First-principles data

Ti₂V₂Co (space group I4/mmm, No. 139) by DFT-r2SCAN -> magnetisation μ_0M computed with the r²SCAN functional 0.00 T
ZnGaAlO₄(013) surface (space group Imma, No. 74) by DFT-r2SCAN (remark: may be polar) -> E_surf 1.73 J/m^2
SrRuSi(001) surface (space group P4/nmm, No. 129) by DFT-r2SCAN -> WF 2.62 eV
monoclinic double perovskite strontium yttrium niobate by DFT-r2SCAN -> mass density 5.34 g/cm^3, energy relative to competing phases -34 meV per atom, E_coh per atom 6.51 eV per atom
stannite CuZn2InS4 (space group I-42m) by DFT-HSE06 -> computed minimum vertical gap between the valence and conduction bands 2.05 eV, computed SOC-corrected band gap 2.04 eV
Rb₂CrF₅ (space group Pnma, No. 62) by r²SCAN+rVV10 -> total magnetic moment per atom 0.00 Bohr magnetons per atom
Y₄Al₂O (space group I4/mmm, No. 139) by DFT-r2SCAN -> shear modulus G 41 GPa, Young's modulus 104 GPa
calcium zirconate (space group R3c, No. 161) by r²SCAN0 -> computed bandgap energy 7.25 eV
Fe₅Co (space group Cmmm, No. 65) by DFT-r2SCAN -> mass density 8.10 g/cm^3, energy relative to competing phases 5 meV per atom, E_coh per atom 4.76 eV per atom, DOS(EF) 0.54 per eV per atom
YRh₅ (space group P6/mmm, No. 191), compare: mixture by PBEsol against the same mixture relaxed again -> PBEsol decomposition energy ΔE_decomp (compound minus competing-phase mixture) 101 meV per atom
crednerite (CuMnO₂) by r²SCAN+U+rVV10 -> largest atom-resolved magnetic moment 3.34 μ_B, Js 0.00 T, FM stabilisation energy against the most favourable competing order -32 meV per magnetic atom [measured: ordered moment = 3.03 μB (for Mn, roughly, at 4 K, by neutron diffraction, on a powder)]
CuSbSe (space group Pmn21) by optB86b-vdW -> atomic volume 21.4 A^3/atom
NbFeSi (space group Pnma) by DFT-r2SCAN -> total magnetic moment per atom 0.00 Bohr magnetons per atom
VFe₃Si₂ (space group P-3m1, No. 164) by DFT-r2SCAN -> shear modulus G 143 GPa, Young's modulus 357 GPa
ZrPdSn (space group F-43m, No. 216) by a photovoltaic cell's simulation (drift-diffusion, with HSE06's gap and AMSET on r²SCAN's bands) -> monochromatic cell efficiency η at 638 nm 5.85 %, fill factor under 638 nm laser illumination 55 %, zero-bias spectral responsivity (SR) at a laser wavelength of 638 nm 515 mA/W, Voc under 638 nm laser irradiation 0.21 V
Zn₄MnS₅ (space group P3m1, No. 156) by DFT-HSE06 -> computed bandgap energy 3.08 eV